formula & space group & system & theory & V/N [A^3/atom] & measured \\
\hline
HgZnSeTe & R3m, rhombohedral & - & r²SCAN & 29.0 & - \\
cubic magnesium peroxide & - & biaxial ε∥ = -1.5%, (001) plane & optB88-vdW & 9.4 & - \\
NaAgF4 & I4/mcm, tetragonal & - & GGA-PBEsol & 13.5 & volume 13.50 Å³/atom (diffraction) \\
ε-indium monoselenide & - & at 6 GPa & PET-OMAD-S+D3(BJ) (machine-learned potential) & 24.3 & - \\
CoGaGe & F-43m, cubic & - & r²SCAN+rVV10 & 14.4 & - \\
Sb3O4I & P4/mmm, tetragonal & - & MACE-MPA-0 (machine-learned potential) & 18.1 & - \\
Fe2AlGe & Fm-3m, cubic & - & SevenNet-0 (machine-learned potential) & 11.7 & - \\
Mg2ZrTi & P4mm, tetragonal & - & OFR2 & 20.8 & - \\
Cd2SeS & P-4m2, tetragonal & 4/4 superlattice & Stillinger-Weber (force field) & 26.2 & - \\
Mo2C (dimolybdenum carbide) & R-3m, rhombohedral & - & HSE & 12.1 & - \\
HgMgS2 & P3m1, trigonal & - & LDA & 23.3 & - \\
Hg2InAlI4 & P1, triclinic & - & HSE & 44.3 & - \\